First-principles data

PET-OMat-S (machine-learned potential) run on Cs2KRhCl6 [Fm-3m] finished: bulk modulus = 19 GPa
PET-MAD-S 1.6+D3(BJ) (machine-learned potential) run on NaAgTe [Cmme] finished: bulk modulus = 19 GPa
PET-OMat-S (machine-learned potential) run on Ta2MoNi [P4/mmm] finished: bulk modulus = 207 GPa
HSE06+D3(BJ) run on WTiS2Se2 [P-6m2] finished: bulk modulus = 64 GPa
PET-OMat-S (machine-learned potential) run on InAlSe2 [Pnma] finished: bulk modulus = 12 GPa
GGA-PBEsol run on Ga3NPSb [P3m1] finished: bulk modulus = 76 GPa
GGA-PBEsol run on TaPdZn2 [P4/mmm] finished: bulk modulus = 169 GPa
MACE-MPA-0 (machine-learned potential) run on BaMnRhP2 [I-4m2] finished: bulk modulus = 63 GPa
PET-MAD-S 1.6 (machine-learned potential) run on Sr2BN2H [R-3m] finished: bulk modulus = 38 GPa
GGA-PBEsol run on C2GeSi7 [Imm2] finished: bulk modulus = 117 GPa
GGA-PBEsol run on ZrAuZn [P63/mmc] finished: bulk modulus = 138 GPa
HSE run on Nb5Ni [Cmmm] finished: bulk modulus = 187 GPa
GGA-PBEsol run on Mg3Cu2Ag3 [P-62m] finished: bulk modulus = 79 GPa
r²SCAN run on Ru4Ni2Al5Ga [I4/mmm] finished: bulk modulus = 202 GPa
MACE-MPA-0 (machine-learned potential) run on MgCd2ZnS4 [Pm] finished: bulk modulus = 54 GPa
vdW-DF-cx run on Pb4Bi2O [I4/mmm] finished: bulk modulus = 50 GPa
MACE-MPA-0 (machine-learned potential) run on MoGeAs [P3212] finished: bulk modulus = 146 GPa
GGA-PBEsol run on BaCdCuAs2 [I-4m2] finished: bulk modulus = 58 GPa
HSE run on Ta5Rh [P4/mmm] finished: bulk modulus = 224 GPa
AFQMC run on zinc-blende GaP [F-43m] finished: bulk modulus = 92 GPa [experimental value: bulk modulus 88.7 GPa]
GGA-PBEsol run on BaLaNiO4 [I4mm] finished: bulk modulus = 146 GPa
MACE-MPA-0 (machine-learned potential) run on Zn2Ga2O5 [R3m] finished: bulk modulus = 155 GPa
GGA-PBEsol run on HfAgPtZn [I-4m2] finished: bulk modulus = 164 GPa
LDA run on Rb4TeSe [P4/mmm] finished: bulk modulus = 16 GPa